Calculated properties

| compound | symmetry | system | experiment | method | remark | result |
|---|---|---|---|---|---|---|
| HfPbS3 | R3c | -2.4% (0001) biaxial strain | unstrained HfPbS3 (Pnma): volume 23.40 Å³/atom (diffraction) | HSE | - | volume 23.3 A^3/atom |
| Co3MoPt3Ti | P-4m2 | -2.25% biaxial strain in (001), no Poisson relaxation | - | PBEsol+DMFT | - | maximum long-time d-shell magnetic moment in the paramagnetic phase 0.816 Bohr magnetons; max. d-shell μ_inst 1.771 Bohr magnetons; mass enhancement m*/m 1.747 |
| CoPd3 | Pmmn | - | CoPd3 (alloy, Fm-3m): ordered moment 2 μB (for Co, neutron diffuse scattering) | GGA-PBEsol | - | DOS near EF (about ±0.2 eV) 1.211 states/eV per atom; spin polarisation of the electronic states near the Fermi level -73.38 %; maximum local spin moment 2.188 Bohr magnetons |
| Na2AgBiS4 | P4/n | P-4 order with 33% unlike pairs | - | r²SCAN | - | mass density 4.402 g/cm^3; mean NN distance 2.537 Å; unit cell dimension a 6.986 Å; lattice constant c 7.591 Å |
| C2H5Cl | P2_1/c | - | - | r2SCAN+D3(BJ) | - | minimum first-shell coordination distance d_min of H 1.086 Å; longest center-to-vertex distance in the H coordination polyhedron 1.092 Å |
| F4Pb | I-43m | - | - | SCAN | - | calculated band gap 1.20 eV |
| Cu2Ga4S6IBr | P1 | at 6 GPa | - | r²SCAN | doubtful | mh* (harmonic average over directions) 0.640 m_e |
| Au2BiSn | Pmma | - | - | GGA-PBEsol | - | configurational energy (Pmmn ordering taken as zero) 22.80 meV atom⁻¹ |
| Au2Ca3Cd2Sb4 | P-3m1 | - | - | DFT-LDA | - | calculated band gap 0.00 eV |
| Au6In2SnSb | Pmm2 | - | - | GGA-PBEsol | - | volume 21.5 A^3/atom |
| Ba3Se4Zn | R-3c | uniaxially strained by +0.8% along [0001] | - | r²SCAN | - | volume 32.9 A^3/atom |
| Cu2Hf5Pt2Zr3 | Cm | external pressure of 6 GPa | - | SG4 | - | DOS near EF (about ±0.4 eV) 0.656 states/eV per atom |